DFT results

LAK gives tetragonal Pb5S2SeTe2 (space group No. 107) an atomic volume of 34 A^3/atom.
HSE06+D3(BJ) predicts that monoclinic NbHfSe2Te2 (space group No. 8) has an atomic volume of 24 A^3/atom.
rVV10 predicts that rhombohedral SnSbAs2 (space group No. 160) has an atomic volume of 28 A^3/atom.
HSE06 predicts that orthorhombic NiLa2Sb (space group No. 62) (-1% uniaxial strain parallel to [001]) has an atomic volume of 28 A^3/atom.
rev-vdW-DF2 gives trigonal In6TeSe2S3 (space group No. 156) (-2% uniaxial strain parallel to [11-20]) an atomic volume of 29 A^3/atom.
HSE06 predicts that trigonal germanium carbide (space group No. 156) (under an applied pressure of 2 GPa) has an atomic volume of 12 A^3/atom.
PBEsol gives monoclinic PtHf2Ge (space group No. 11) an atomic volume of 19 A^3/atom.
r2SCAN+D4 predicts that tetragonal Al2AgSe4 (space group No. 111) has an atomic volume of 25 A^3/atom.
r2SCAN gives ScS4 (space group P4/mcc) an atomic volume of 20 A^3/atom.
LDA gives GaAl3P3As (space group R3m) an atomic volume of 21 A^3/atom.
AM05 gives trigonal SnInCuCo3 (space group No. 156) an atomic volume of 13 A^3/atom.
PBEsol gives tetragonal magnesium carbodiimide (space group No. 122) an atomic volume of 14 A^3/atom.
PET-OMat-S (machine-learned potential) gives cubic tin ditelluride (space group No. 205) ((111) biaxial strain, ε = +1.5%) an atomic volume of 37 A^3/atom.
AM05 gives tetragonal Mg4RbSb3 (space group No. 123) (-0.5% uniaxial strain parallel to [001]) an atomic volume of 31 A^3/atom.
PBEsol gives hexagonal GaNi2Y (space group No. 194) an atomic volume of 16 A^3/atom.
r2SCAN predicts that tetragonal SnInTe2 (space group No. 123) has an atomic volume of 31 A^3/atom.
rev-vdW-DF2 gives hexagonal Ti3Se4Te2 (space group No. 187) an atomic volume of 24 A^3/atom.
r2SCAN predicts that triclinic BiHfBa2O6 (space group No. 2) ((010) biaxial strain, ε = -2.4%) has an atomic volume of 15 A^3/atom.
MS0 predicts that SrNa2S2 (space group P-3m1) has an atomic volume of 25 A^3/atom.
r2SCAN+D3(BJ) gives trigonal Nb3TiSe8 (space group No. 164) an atomic volume of 22 A^3/atom.
PBEsol predicts that monoclinic NiPd2ZrSi4 (space group No. 6) ((100) biaxial strain, ε = +2.25%) has an atomic volume of 15 A^3/atom.
PET-OMat-S (machine-learned potential) gives LiCrTe2 (space group R-3m) an atomic volume of 29 A^3/atom.
PET-OMat-S (machine-learned potential) predicts that tetragonal ordered AlP0.5Sb0.5 (space group No. 122) has an atomic volume of 25 A^3/atom.
SevenNet-0 (machine-learned potential) gives tetragonal Cu4Al3 (space group No. 139) an atomic volume of 13 A^3/atom.
PBEsol predicts that Ta2Ni3PdAu2 (space group C222) has an atomic volume of 14 A^3/atom.
HISS gives tetragonal MgBaO2 (space group No. 123) an atomic volume of 16 A^3/atom.
BLYP predicts that rhombohedral Sc2MgO (space group No. 166) has an atomic volume of 18 A^3/atom.
r2SCAN gives A15 PtMo3 ((001) biaxial strain, ε = -2%) an atomic volume of 15 A^3/atom. As measured, unstrained PtMo3 (Pm-3n) has a volume of 15.50 Å³/atom (diffraction).
PBEsol predicts that triclinic Au2AgCsSe2 (space group No. 2) has an atomic volume of 31 A^3/atom.
mBEEF gives Au4SrAs2 (space group R-3m) an atomic volume of 21 A^3/atom.
SCAN+rVV10 gives orthorhombic C10H6As4Se4 (space group No. 69) an atomic volume of 17 A^3/atom.
HSE06 gives ScTlS2 (space group R-3m) an atomic volume of 23 A^3/atom.